| Formula | Symmetry | Case | Theory | Volume per atom [A^3/atom] | expt. |
|---|---|---|---|---|---|
| LaAuS₃ | P2₁/m | - | optB88-vdW | 25.1 | - |
| AcHgO₆I | P312 | +3% (0001) biaxial strain | SCAN+rVV10 | 15.8 | - |
| Zn₂SiO₄ (zinc silicate) | Cmmm | - | CAM-B3LYP | 9.7 | Zn2SiO4 (R-3): volume 12.52 Å³/atom (diffraction) |
| Ti₃TeO₅ | P31m | - | LDA+U | 16.1 | - |
| Ga2AlBSb4 | P3m1 | - | r2SCAN | 26.3 | - |
| YZrB4 | P6/mmm | 2 + 2 superlattice | r²SCAN+rVV10 | 11.1 | - |
| SrPtO₃ | Cmcm | - | PBEsol | 12.3 | - |
| Pd8TeS | P-4 | - | r²SCAN+SOC | 16.0 | - |